DFT results

formula  space group  case  experiment  method  average volume per atom [Å3/atom]
BaTiS4  No. 15  -  -  MACE-MPA-0 (machine-learned potential)  27.8
Pd3Al  No. 221  -  -  BEEF-vdW  15.2
ordered YIn1.5Ga0.5N3  No. 99  P = 5 GPa  -  PET-OMat-S (machine-learned potential)  12.9
PbZn4Se2Te3  C2/m  at 1.5 GPa  -  r²SCAN  23.0
SrTi3O7  No. 11  uniaxial strain ∥ [100]: -2%  -  rigid-ion Morse (force field)  12.6
Co2PtNi  No. 51  -  -  EAM (force field)  11.8
ordered Rb0.8Na0.2I  No. 71  -  -  GGA-PBEsol  45.4
CrSO4  No. 15  -  -  r²SCAN  13.6
TiMo3W2PtCu  Pm  -  -  GGA-PBEsol  14.9
9R-ZnS  No. 160  -  ZnS (4-layer polytype, P63mc): volume 19.81 Å³/atom (diffraction)  HSE06  20.0
InGeP  No. 156  -  -  PET-OMat-S (machine-learned potential)  25.7
FeIr8  No. 139  biaxially strained by +2% in the (001) plane  -  SevenNet-0 (machine-learned potential)  14.3
ZrSe2  No. 166  -  -  r²SCAN+rVV10  26.4
VRuFeIn  No. 216  -  -  GGA-PBEsol  13.8
Ag8In3Sn  No. 160  uniaxial strain ∥ [0001]: +1%  -  HSE12  20.5
ZrV2S  No. 63  -  -  BEEF-vdW  14.9
IrCu4Al5  No. 12  -  -  r²SCAN  14.0
ordered Sn0.5Ge0.5Se0.5Te0.5  No. 166  ordered R-3m structure with 38% unlike-atom pairs  -  r²SCAN  26.9
FeCoPdMn  I-4m2  -  -  GGA-PBEsol  12.1
TaMoSSe3  No. 164  P = 8 GPa  -  BEEF-vdW  19.0
D022 VAl3  -  biaxially strained by +2% in the (110) plane  -  HSE06  14.9
C14 Mo2Co3Si  -  -  -  GGA-PBEsol  11.7
Ag2HgSiSe3Te  Cm  -  -  PET-OMat-S (machine-learned potential)  28.1
Fe3Cu  Pmm2  -  -  r²SCAN+rVV10  11.8
BaVAs2O8  No. 12  biaxially strained by -0.5% in the (001) plane  unstrained BaVAs2O8 (P21/c): volume 13.99 Å³/atom (diffraction)  GGA-PBEsol  14.3
Nb3Si5C8  No. 156  P = 4 GPa  -  GGA-PBEsol  11.5
ordered TlCd0.5Zn0.5F3  No. 225  -  -  GGA-PBEsol  15.3
Au4Ga  No. 121  -  -  PET-OMat-S (machine-learned potential)  19.3
BaLaTe2F  P4/nmm  -  -  GGA-PBEsol  32.0
Sc4LiZnGa2  No. 123  -  -  GGA-PBEsol  18.3
Zr3C  No. 182  -  -  r²SCAN+rVV10  19.0
Tl3SeO3F3  No. 160  -  -  GGA-PBEsol  17.2